First-principles data

VPd (No. 62) by HSE06 -> calculated band gap 0.0 eV
Sc4Pd2NiZn(11-20) (No. 166), 11.5 Å thick film by r2SCAN -> calculated band gap 0.0 eV
Ni3In4(1 1 0) (No. 12), 11.6 Å thick film by PBEsol -> calculated band gap 0.0 eV
Cu2InSn(0 0 1) (No. 59), 14.3 Å thick film by HSE12s -> calculated band gap 0.0 eV
FeIr2(11-20) (No. 164), 5.3 Å thick film by PBEsol -> calculated band gap 0.0 eV
Ta2WMoO11 (No. 160), atomically thin sheet, 2-layer by optB88-vdW -> calculated band gap 2.6 eV
Ta3W, (110)-oriented film, around 9 angstroms thick, outermost tungsten swapped out for rhenium by HSE06 -> calculated band gap 0.0 eV
CaAuAl (No. 189) by HSE06 -> calculated band gap 0.0 eV
BaSrPdAg(1 1 0) (No. 216), 16.2 Å thick film by PBEsol -> calculated band gap 0.0 eV
Nb5Mo4Al (P4/mmm), (110) surface, 6.9 Å film by r2SCAN -> calculated band gap 0.0 eV
HfZrCSi, (110)-oriented film, ~12 Å thick, indexed on the ordered crystal's axes by MS-B86bl -> calculated band gap 0.0 eV
TaV2(10-10) (No. 194), 4.4 Å thick film by HSE06 -> calculated band gap 0.0 eV; vs measured: bulk TaV2 (C14, P63/mmc): band gap 0 eV (a metal, no gap)
Nb3WCN3(11-20) (No. 156), 5.9 Å thick film by r2SCAN -> calculated band gap 0.0 eV
CdCoOS (No. 129) by PBEsol -> calculated band gap 0.0 eV
In4Al4Se3S5 (No. 6) by HSE06 -> calculated band gap 1.5 eV
CeRu4Sn6 (No. 121) by HSE06 -> calculated band gap 0.2 eV
Ga-III (I4/mmm), (100) surface, 11.2 Å film by HSE06 -> calculated band gap 0.0 eV; vs measured: bulk Ga (Cmce): band gap 0 eV (a metal, no gap)
zircon scandium orthovanadate by GW (G₀W₀@PBE) -> calculated band gap 4.8 eV; vs measured: optical gap 3.49 eV (77 K, lowest band of the luminescence excitation spectrum)
W2MoS6 (Cm), sheet, 2 layers by LDA -> calculated band gap 1.2 eV
Sc6Se5(1 1 0) (No. 12), 10.8 Å thick film by r2SCAN+rVV10 -> calculated band gap 0.0 eV
Ti2MoSeTe5 (No. 8) by optPBE-vdW -> calculated band gap 0.0 eV
Rh4CuAg4 (No. 44) by r2SCAN -> calculated band gap 0.0 eV
Nb2Mo3Si10(0 1 0) (No. 69), 8.0 Å thick film by optB88-vdW -> calculated band gap 0.0 eV
TaMo(0 1 0) (No. 12), 9.0 Å thick film by HISS+SOC -> calculated band gap 0.0 eV
Fe8N, (101)-oriented film, around 8 angstroms thick, outermost iron swapped out for manganese by HSE06 -> calculated band gap 0.0 eV
Fe2Ir5Ni2, (001)-oriented film, ~11 Å thick, indexed on the ordered crystal's axes by rev-vdW-DF2 (remark: not the ground state) -> calculated band gap 0.0 eV
Ni2Sn (P63/mmc), (11-20) surface, 8.5 Å film by SOGGA -> calculated band gap 0.0 eV
FrCs2NbO4 (No. 121) by vdW-DF-cx -> calculated band gap 3.4 eV
TiSnPtSe6 (No. 149) by HSE06 -> calculated band gap 0.9 eV
RbAu2PSe4(0 1 0) (No. 23), 12.0 Å thick film by HISS -> calculated band gap 3.0 eV
LaCuZnGa2(1 0 0) (No. 119), 6.4 Å thick film by HSE06 -> calculated band gap 0.0 eV
FeCo4(10-11) (No. 164), 8.5 Å thick film by HSE06 -> calculated band gap 0.0 eV